PbSn₃Te₃Se [Amm2] was studied in DFT (r2SCAN) (remark: doubtful: the gap is so narrow that the bands may be crossed or inverted), where its computed energy gap equals 0.08 eV.

Na2TeO4 [I-42m] was studied in hybrid DFT (HSE06), where its computed energy gap equals 4.67 eV.

Within r2SCAN+SOC, Mg₂GeO₄ [Imma] (pressurized to 12 GPa) is found to have a computed energy gap of 4.12 eV. In experiments on Mg2GeO4 (spinel, Fd-3m), the optical gap is 5.1 eV (film, spectroscopic ellipsometry).

Cs₃Rb₂CuSb₂ [R3̄m] was studied in HISS, where its computed energy gap equals 1.82 eV.

Within hybrid DFT (HSE06), ordered SrMo₀.₅W₀.₅O₃ [P1̄] is found to have a computed energy gap of 0.00 eV.

Within DFT (LDA), HfZrCSb [P63mc] is found to have a computed energy gap of 0.00 eV.

ordered Mg₀.₆Zn₀.₄ [Immm] was studied in HSEsol, where its computed energy gap equals 0.00 eV.

Within vdW-DF3-opt2, Ge6SiC [Pm] is found to have a computed energy gap of 0.00 eV.

GeBiSe₃ [P3̄1m] was studied in GW (G₀W₀@r2SCAN), where its computed energy gap equals 1.04 eV.

ordered Ge₀.₅Si₀.₅O₂ [Cmmm] (-0.8% equibiaxial strain in (010)) was studied in WC, where its computed energy gap equals 3.08 eV.

RuCu [Amm2] was studied in AM05, where its computed energy gap equals 0.00 eV.

alpha-CdP₂ was studied in hybrid DFT (HSE06), where its computed energy gap equals 2.13 eV. As measured, CdP2 (P43212) has a band gap of 2.02 eV (single crystal, 293 K).

Within hybrid DFT (HSE06), ordered LiCaBr₀.₅Cl₂.₅ [P1] is found to have a computed energy gap of 6.56 eV.

Within evGW@r2SCAN, AgAlSTe [I2₁2₁2₁] is found to have a computed energy gap of 2.28 eV.

Y₃AsTe₂ [P3̄m1] (+0.75% equibiaxial strain in (0001)) was studied in LDA (VWN), where its computed energy gap equals 0.00 eV.

Within hybrid DFT (HSE06), Ca₂HgSSe₂ [Cmc2₁] is found to have a computed energy gap of 2.39 eV.

ordered Mg₀.₇₅Zn₀.₂₅Te [P4̄3m] was studied in DD-RSH-CAM, where its computed energy gap equals 3.20 eV.

TiPSe [Immm] (on the lattice of ZrPSe) was studied in hybrid DFT (HSE06), where its computed energy gap equals 0.00 eV.

Within HSE06+D3, SO2Cl2 [Fdd2] (at 6 GPa) is found to have a computed energy gap of 5.89 eV.

Nb₈Sn [Fmmm] was studied in hybrid DFT (HSE06), where its computed energy gap equals 0.00 eV.

Sr₂SnPbSi [Pm] (+2.4% equibiaxial strain in (010)) was studied in HSE12s, where its computed energy gap equals 0.00 eV.

Within MS0, BaNi₂Ti₂O₇ [I4/mmm] (remark: not the ground state) is found to have a computed energy gap of 0.87 eV.

Ni₂GeO₄ [Fd3̄m] (pressurized to 4 GPa) was studied in PBEsol+DMFT, where its computed energy gap equals 4.04 eV.

Ti₈Mo₂CoNi [I4/mmm] was studied in DFT (PBEsol), where its computed energy gap equals 0.00 eV.